Computed values

At the GGA-PBE level, FeAl2O4 in #227 shows a mean atomic volume of 9.9 Å3/atom. Experimentally, it has a volume of 9.69 Å³/atom (diffraction).
According to HSE, ordered YGa0.5Al0.5N2 in #10 has a calculated energy gap of 2.18 eV.
According to LAK, KSb2 in #227 (remark: doubtful) has a DOS near E_F (about ±0.2 eV) of 0.860 states/eV per atom.
At the GGA-PBEsol level, ordered Cd0.5Zn0.5TiO3 in #146 (+0.5% isotropic strain within the (0001) plane) shows an E_strained − E_unstrained of 0.543 meV per atom and a mean in-plane stress (negative in compression) of 1.865 GPa.
At the GGA-PBEsol level, L12 PdCu3 (optimized from Pm-3m input geometry) (remark: doubtful: it includes the strain energy of another functional's geometry) shows a heat of formation of -0.08 eV per atom.
According to MACE-MPA-0 (machine-learned potential), wurtzite AlN in #186 has a mean atomic volume of 10.7 Å3/atom. In the lab, it shows a volume of 10.43 Å³/atom (diffraction).
According to GGA-PBE, LaSc5Al2O12 in #8 (at the lattice parameters of LaY5Al2O12) has a calculated energy gap of 3.69 eV.
At the MACE-MPA-0 (machine-learned potential) level, HfV in #166 shows a second-order elastic constant C11 of 116.8 GPa, a second-order elastic constant C12 of 94.07 GPa, a second-order elastic constant C13 of 74.78 GPa, a second-order elastic constant C33 of 151.8 GPa and a second-order elastic constant C44 of -6.94 GPa.
At the mBJ level, CaYGaO4 in #107 shows a conduction-band effective mass of 0.80 m_0.
At the LDA (VWN) level, FeNiB in #69 (+3% uniaxial deformation along [001], cell otherwise fixed) shows a magnetization M of 0.50 μB per atom.
At the PBE+D3 level, Pb3ZnS4 in #166 (under 0.5 GPa) shows a mean atomic volume of 23.5 Å3/atom.
At the r²SCAN level, Nb2CN in #44 shows a heat of formation of -0.94 eV per atom.
At the GGA-PBEsol level, 3R-AgInO2 (+0.5% isotropic strain within the (0001) plane) shows an E_strained − E_unstrained of 0.370 meV per atom and a mean in-plane stress (negative in compression) of 0.956 GPa.
At the WC level, ScYN2 in #123 (remark: without LO-TO splitting) shows a top zone-centre optical mode of 528 1/cm.
At the PET-OMat-S (machine-learned potential) level, NiPdRh4S8 in #216 (+2.4% isotropic strain within the (001) plane) shows a mean atomic volume of 17.2 Å3/atom.
According to DFT-LDA, CuSnO2 in #99 (-2.4% isotropic strain within the (001) plane) has a calculated energy gap of 0.00 eV.
According to GGA-PBEsol, ordered Sn0.5Si0.5O2 in #14 (uniaxial strain ε = +2% along [100]) has a reciprocal of the direction-averaged inverse hole effective mass of 1.419 m_0, an E_strained − E_unstrained of 2.740 meV per atom and a uniaxial stress σ (positive in tension) of 4.712 GPa.
At the DFT-LDA level, ordered Sc0.25Ga0.25Al0.5N in #111 shows a mean atomic volume of 11.3 Å3/atom.
According to r²SCAN, a free-standing 2D crystal of MoSnS2Se2 (at the lattice parameters of ZrSnS2Se2) (remark: doubtful) has a DOS near E_F (about ±0.2 eV) of 0.418 states/eV per atom.
According to GW (G0W0@PBE), ordered GeS0.25Se0.75 in #6 (under 6 GPa) has a calculated energy gap of 0.32 eV. In experiments on GeS0.25Se0.75 (alloy, Pnma), the band gap is 1.27 eV (nanostructure, diffuse reflectance).
At the GGA-PBEsol level, AuIn2 in Fm-3m (+0.5% biaxial strain in the (001) plane) shows a ρ of 10.16 g/cc, a nearest-neighbor distance averaged over all atoms of 2.829 angstrom, a smallest first-neighbour distance of gold of 2.829 angstrom, a longest Au–neighbour distance in the first coordination sphere of 2.829 angstrom and a perpendicular strain ε_⊥ along the (001) normal of -0.516 %. Experimentally, unstrained AuIn2 (Fm-3m) has a density of 10.3 g/cm³.
At the MACE-MPA-0+D3(BJ) (machine-learned potential) level, ordered Sc0.5Al0.5N in #12 (-1.6% isotropic strain within the (010) plane) shows an E_strained − E_unstrained of 8.193 meV per atom and a mean in-plane stress (negative in compression) of -8.504 GPa.
At the WC level, B2 TiRh in Pm-3m shows a heat of formation of -0.73 eV per atom. When TiRh (phase not stated) is measured, the formation enthalpy is -143 kJ/mol, or -0.741 eV/atom (calorimetry at 1400 K, high-temperature mixing calorimetry).
At the PET-MAD-S 1.6 (machine-learned potential) level, TaZrN2 in P-6m2 shows a wavenumber of the lowest-lying optical phonon at the Brillouin zone centre (negative if imaginary) of 152.9 1/cm.
According to GGA-PBEsol, RhCo3 in #187 (under 5 GPa) has a unit-cell edge length a of 2.534 angstrom, a c-axis lattice parameter of 7.975 angstrom, a ρ of 10.47 g/cc, a nearest-neighbor distance averaged over all atoms of 2.438 angstrom, a smallest first-neighbour distance of rhodium of 2.534 angstrom and a longest Rh–neighbour distance in the first coordination sphere of 2.541 angstrom.
According to DFT-LDA, rock-salt TiN in Fm-3m (-4.5% biaxial strain in the (001) plane, other dimensions held) (remark: without LO-TO splitting) has a top zone-centre optical mode of 706 1/cm.
At the GGA-PBEsol level, Tl6ClBr5 in #12 shows a mean atomic volume of 29.5 Å3/atom.
At the GGA-PBE level, BiMn2VO7 in #8 (+1% isotropic strain within the (001) plane) shows a unit-cell edge length a of 7.426 angstrom, a unit-cell parameter b of 7.194 angstrom, a c-axis lattice parameter of 5.376 angstrom, a ρ of 5.706 g/cc, a nearest-neighbor distance averaged over all atoms of 1.866 angstrom and a smallest first-neighbour distance of manganese of 1.903 angstrom.
At the DFT-LDA level, a sheet of CdZnBr4 shows an electron affinity of 3.86 eV.
At the PET-OMat-S (machine-learned potential) level, TiSiC2 in #156 (-2% isotropic strain within the (0001) plane) shows a mean atomic volume of 11.6 Å3/atom.
According to PW91, a sheet of SbGaSe2Te (-0.5% biaxial strain in its plane) (remark: doubtful) has an electron affinity of 4.42 eV.
At the HSE level, a free-standing 2D crystal of Bi3SbTe6 (in-plane strain: +3%, biaxial) shows an ionization potential (IP) of 5.71 eV.